With DFT-HSE06, we obtain for trimanganese silicide (space group Pm-3n) (remark: doubtful) a Poisson's ratio (Hill average) of 0.138, a longitudinal speed of sound in a polycrystal of 5.375 km/s, a transverse speed of sound in a polycrystal of 3.483 km/s and an elastic Debye temperature of 456.7 K. Calculations on CaLa2O4 (space group Fd-3m) (constrained to the CaY2O4 lattice) with DFT-r2SCAN yield a Poisson's ratio (Hill average) of 0.478, a longitudinal speed of sound in a polycrystal of 5.836 km/s, a transverse speed of sound in a polycrystal of 1.206 km/s and an elastic Debye temperature of 163.5 K. Calculations on C15 ScIr2 (space group Fd-3m) with PBEsol+D3(BJ) yield a Poisson's ratio (Hill average) of 0.294, a longitudinal speed of sound in a polycrystal of 5.295 km/s, a transverse speed of sound in a polycrystal of 2.858 km/s and an elastic Debye temperature of 377.2 K. With DFT-r2SCAN, we obtain for ZnNi3S4 (space group P-43m) a Poisson's ratio (Hill average) of 0.286, a longitudinal speed of sound in a polycrystal of 4.335 km/s, a transverse speed of sound in a polycrystal of 2.373 km/s and an elastic Debye temperature of 308.8 K. In experiments on RbCl (Fm-3m), the Poisson's ratio is 0.296 (rock salt, 300 K, Hill average of single-crystal elastic constants, resonance), the longitudinal speed of sound is 3.07 km/s (rock salt, 298 K, Hill average from single-crystal stiffnesses, ultrasonic pulse), the transverse speed of sound is 1.653 km/s (rock salt, 300 K, Hill average of single-crystal elastic constants, ultrasonic pulse) and the Debye temperature is 161.5 K (NaCl structure, from elastic constants, zero pressure). With DFT-r2SCAN, we obtain for B1 rubidium chloride a Poisson's ratio (Hill average) of 0.288, a longitudinal speed of sound in a polycrystal of 3.181 km/s, a transverse speed of sound in a polycrystal of 1.737 km/s and an elastic Debye temperature of 174.3 K. With rVV10, we obtain for TiVS2Se2 (space group P-3m1) a Poisson's ratio (Hill average) of 0.227. With MACE-MPA-0 (machine-learned potential), we obtain for Ti2TaNbRu2Al10 (space group I4/mmm) a Poisson's ratio (Hill average) of 0.389, a longitudinal speed of sound in a polycrystal of 6.040 km/s, a transverse speed of sound in a polycrystal of 2.577 km/s and an elastic Debye temperature of 347.9 K. Calculations on KHgCl3 (space group Pm-3m) with DFT-PBEsol yield a Poisson's ratio (Hill average) of 0.373, a longitudinal speed of sound in a polycrystal of 3.422 km/s, a transverse speed of sound in a polycrystal of 1.542 km/s and an elastic Debye temperature of 169.5 K. Calculations on Cs2WBr6 (space group Fm-3m) with PBEsol+U yield a Poisson's ratio (Hill average) of 0.273, a longitudinal speed of sound in a polycrystal of 2.016 km/s, a transverse speed of sound in a polycrystal of 1.127 km/s and an elastic Debye temperature of 116.9 K. With DFT-PBEsol, we obtain for TlNiF3 (space group Pm-3m) (constrained to the TlPdF3 lattice) a Poisson's ratio (Hill average) of 0.279, a longitudinal speed of sound in a polycrystal of 3.279 km/s, a transverse speed of sound in a polycrystal of 1.816 km/s and an elastic Debye temperature of 242.2 K. When GeTe (rhombohedral, R3m) at ambient pressure is measured, the Poisson's ratio is 0.25 (ceramic, 300 K, derived from ultrasonic sound velocities). With rev-vdW-DF2, we obtain for beta-germanium telluride (at 2 gigapascals) a Poisson's ratio (Hill average) of 0.191. Calculations on L12 HfPt3 with DFT-HSE06 yield a Poisson's ratio (Hill average) of 0.286, a longitudinal speed of sound in a polycrystal of 4.597 km/s, a transverse speed of sound in a polycrystal of 2.515 km/s and an elastic Debye temperature of 331.2 K. Calculations on EuNi4Sb2 (space group P4_2/mnm) with DFT-PBEsol yield a Poisson's ratio (Hill average) of 0.328, a longitudinal speed of sound in a polycrystal of 4.496 km/s, a transverse speed of sound in a polycrystal of 2.275 km/s and an elastic Debye temperature of 300.4 K. Calculations on RhMgIn3 (space group Pm-3m) with DFT-PBEsol yield a Poisson's ratio (Hill average) of 0.379. Calculations on TiMnRhGe (space group F-43m) with DFT-PBEsol yield a Poisson's ratio (Hill average) of 0.294, a longitudinal speed of sound in a polycrystal of 6.446 km/s, a transverse speed of sound in a polycrystal of 3.479 km/s and an elastic Debye temperature of 492.9 K. Calculations on MgNi2 (space group Fd-3m) with DFT (LDA) yield a Poisson's ratio (Hill average) of 0.281, a longitudinal speed of sound in a polycrystal of 6.274 km/s, a transverse speed of sound in a polycrystal of 3.461 km/s and an elastic Debye temperature of 498.9 K. With DFT-PBEsol, we obtain for K2PdF6 (space group Fm-3m) a Poisson's ratio (Hill average) of 0.290, a longitudinal speed of sound in a polycrystal of 3.075 km/s, a transverse speed of sound in a polycrystal of 1.673 km/s and an elastic Debye temperature of 222.7 K. Calculations on Rb3RhH6 (space group Fm-3m) with DFT-PBEsol yield a Poisson's ratio (Hill average) of 0.249, a longitudinal speed of sound in a polycrystal of 3.459 km/s, a transverse speed of sound in a polycrystal of 2.000 km/s and an elastic Debye temperature of 262.3 K. Calculations on Cr7Ge (space group Pm-3) with DFT-HSE06 yield a Poisson's ratio (Hill average) of 0.317, a longitudinal speed of sound in a polycrystal of 7.311 km/s, a transverse speed of sound in a polycrystal of 3.783 km/s and an elastic Debye temperature of 559.8 K. Calculations on MgHfNi4 (space group F-43m) with DFT-PBEsol yield a Poisson's ratio (Hill average) of 0.298, a longitudinal speed of sound in a polycrystal of 5.477 km/s, a transverse speed of sound in a polycrystal of 2.940 km/s and an elastic Debye temperature of 417.4 K. With DFT-r2SCAN, we obtain for vacancy-ordered double perovskite cesium tellurium bromide a Poisson's ratio (Hill average) of 0.261, a longitudinal speed of sound in a polycrystal of 2.171 km/s, a transverse speed of sound in a polycrystal of 1.234 km/s and an elastic Debye temperature of 121.9 K. With WC, we obtain for cesium hydride (space group Fm-3m) (constrained to the RbH lattice) a Poisson's ratio (Hill average) of 0.268, a longitudinal speed of sound in a polycrystal of 2.729 km/s, a transverse speed of sound in a polycrystal of 1.536 km/s and an elastic Debye temperature of 171.1 K. Calculations on zinc hexafluorotitanate (space group Fm-3m) with vdW-DF yield a Poisson's ratio (Hill average) of 0.343, a longitudinal speed of sound in a polycrystal of 5.890 km/s, a transverse speed of sound in a polycrystal of 2.878 km/s and an elastic Debye temperature of 384.3 K. With DFT-r2SCAN, we obtain for LaNiO6Br (space group P312) (remark: not the ground state; doubtful: two programs disagree under PBEsol) a Poisson's ratio (Hill average) of 0.332, a longitudinal speed of sound in a polycrystal of 6.233 km/s, a transverse speed of sound in a polycrystal of 3.129 km/s and an elastic Debye temperature of 448.4 K. Calculations on SrAg5 (space group F-43m) with DFT-PBEsol yield a Poisson's ratio (Hill average) of 0.384, a longitudinal speed of sound in a polycrystal of 3.466 km/s, a transverse speed of sound in a polycrystal of 1.505 km/s and an elastic Debye temperature of 186.3 K. With DFT-r2SCAN, we obtain for ScIn3N4 (space group Pm-3m) a Poisson's ratio (Hill average) of 0.251, a longitudinal speed of sound in a polycrystal of 6.791 km/s, a transverse speed of sound in a polycrystal of 3.916 km/s and an elastic Debye temperature of 559.1 K. With HSE12s, we obtain for Sr3Al (space group P4/mmm) (remark: doubtful) a Poisson's ratio (Hill average) of 0.221. With DFT-PBEsol, we obtain for CsAsCl6 (space group F-43m) a Poisson's ratio (Hill average) of 0.331, a longitudinal speed of sound in a polycrystal of 1.759 km/s, a transverse speed of sound in a polycrystal of 0.884 km/s and an elastic Debye temperature of 91.71 K. Calculations on Pd3Cd (space group Pm-3m) with DFT-PBEsol yield a Poisson's ratio (Hill average) of 0.381, a longitudinal speed of sound in a polycrystal of 4.428 km/s, a transverse speed of sound in a polycrystal of 1.944 km/s and an elastic Debye temperature of 262.1 K. Calculations on WPd3 (space group Pm-3n) with DFT-HSE06 yield a Poisson's ratio (Hill average) of 0.353, a longitudinal speed of sound in a polycrystal of 5.043 km/s, a transverse speed of sound in a polycrystal of 2.401 km/s and an elastic Debye temperature of 326.3 K. Calculations on CsVN2 (space group Fd-3m) with DFT-r2SCAN yield a Poisson's ratio (Hill average) of 0.312, a longitudinal speed of sound in a polycrystal of 6.109 km/s, a transverse speed of sound in a polycrystal of 3.194 km/s and an elastic Debye temperature of 405.5 K. Calculations on InCoS2 (space group R-3m) (on the lattice of AuCoS2) with DFT-PBEsol yield a Poisson's ratio (Hill average) of 0.390.